DFT results

We ran DFT-r2SCAN on TiVO₄ (Pmc2₁, No. 26) and found that its volume is 16 Å³/atom. We ran DFT-PBEsol on Ta2W3Al6 (Amm2) and found that its volume is 15 Å³/atom. We ran rev-vdW-DF2 on HfMoSn₂Se₈ (C2/m, No. 12) and found that its volume is 25 Å³/atom. When TaTiNb₁₆ (C2/m, No. 12) is calculated with PET-MAD-S 1.6 (machine-learned potential), the volume is 18 Å³/atom. We ran vdW-DF2 on Zr₆CuGe₂ (P-62m, No. 189) and found that its volume is 21 Å³/atom. When 2H-Si is calculated with DFT-r2SCAN, the volume is 20 Å³/atom. Experimentally, Si (Fd-3m) has a volume of 20.02 Å³/atom (diffraction). We ran SevenNet-l3i5 (machine-learned potential) on AuAsO₃ (C2/m, No. 12) and found that its volume is 14 Å³/atom. When Te₄AsP₃S₂ (Cm, No. 8) is calculated with rVV10, the volume is 27 Å³/atom.